Task: estimate the r2SCAN+D3(BJ) result for a neutral F interstitial in ZrSSe [P3m1] (calculated in a cell of 27 atoms).
Answer: theoretical widest gap near the Fermi level 1.077 eV and theoretical gap between filled and empty levels 0.000 eV
As measured, undoped ZrSSe (alloy, P-3m1) has a band gap of 1.32 eV (optical absorption).

Task: estimate the r2SCAN meta-GGA result for the (010) surface of Mo2NiB2 [Immm] (9.0 Å film).
Answer: theoretical band gap 0.00 eV
Experiment gives bulk Mo2NiB2 (Immm) a band gap of 0 eV (metallic, no gap).

Q: What does HSE06@PBE give for a (010)-oriented ordered In0.5Al0.5P surface [Pmc21] (20.8 Å thick layer) (remark: doubtful: the step to a band edge, which was taken from another method's bands, may not hold here)?
A: The theoretical band gap is 2.11 eV.
In the lab, In0.5Al0.5P (alloy, F-43m) shows a smallest direct gap of 2.61 eV (film, 6e+17 carriers per cm³, p-type cladding layer in laser structure, photoreflectance).

Q: What does DFT (PBEsol) give for Sr2TiSnO6 [P4/mmm]?
A: The energy of formation is -2.79 eV/atom.